Simulation summary

When Pt2CoCu9 in P4/mmm is calculated with EAM (force field), the shear modulus (Hill average) is 54.32 GPa, the Young's modulus (Hill average) is 145.7 GPa, the elastic constant C11 is 188.8 GPa, the elastic constant C12 is 135.0 GPa, the elastic constant C13 is 134.1 GPa and the elastic constant C33 is 187.6 GPa.
We ran mBJ on Cd2ZrTiO6 in R3 and found that its calculated smallest direct gap is 3.626 eV.
We ran PBE+D3(BJ) on AgInCuSn in Pmn2₁ and found that its density of states within about 0.2 eV of the Fermi level is 0.357 states/eV per atom.
When bridgmanite (magnesium metasilicate) in Pnma (+1.5% strain along [100], no Poisson relaxation) is calculated with HSE06@PBE, the calculated band gap is 7.52 eV. Experiment gives unstrained MgSiO3 (enstatite, Pbca) a band gap of 8.8 eV (300 K, normal-incidence specular reflectance).
We ran PET-MAD-S 1.6 (machine-learned potential) on Re₃MoO₁₂ in P4/mmm and found that its volume is 13.2 Å³/atom.
When Mo₂NiP in C2/m is calculated with PBE, the calculated gap between filled and empty bands at the mesh's k-points, which can be wider than the band gap (0 if under 0.1 eV) is 0.00 eV.
When Co3Pd in Imm2 (spins alternating (100) planes) is calculated with PBEsol (remark: doubtful: it includes the strain energy of another functional's geometry), the energy relative to the ferromagnetic start is 260.8 meV per Co atom.
When trirutile magnesium ditantalate is calculated with revPBE, the calculated smallest direct gap is 2.945 eV. In the lab, it shows a band gap of 4.28 eV (absorption edge in optical transmission).
We ran PBE on PtNi₃ in P2/m and found that its density of states within about 0.2 eV of the Fermi level is 1.399 states/eV per atom, its mean Fermi velocity is 2.775 10⁵ m/s, its spin polarisation near the Fermi level is -56.69 % and its largest spin moment on one atom is 0.699 μB.
When ScGaN₂ in P3m1 is calculated with LDA, the volume is 12.5 Å³/atom.
We ran rev-vdW-DF2 on TaMoTe₄ in P6̄m2 (ε_biax = +2.4% in the (0001) plane) and found that its volume is 26.9 Å³/atom.
We ran r2SCAN on Sr₂TiNbO₆ in P4/mmm and found that its volume is 12.6 Å³/atom.
We ran PBEsol on NiCO3 in R-3c (remark: doubtful) and found that its hole mass (harmonic mean over directions) is 3.156 m_e.
We ran GW (G0W0@PBE) on wurtzite SiGe in P63mc (-3% uniaxial strain along [11-20]) and found that its calculated band gap is 0.57 eV. Experimentally, Si0.5Ge0.5 (alloy, amorphous) has an optical gap of 1.43 eV (film, hydrogenated a-Si,Ge:H, about 50 at.% Ge, magnetron sputtered, Tauc plot).
When MgHgTe2 in R3m is calculated with BLYP, the formation energy is -0.65 eV/atom.
When AlB₇N₈ in P6̄m2 (pressurized to 6 GPa) is calculated with optB88-vdW, the mean electron effective mass is 0.46 m_e.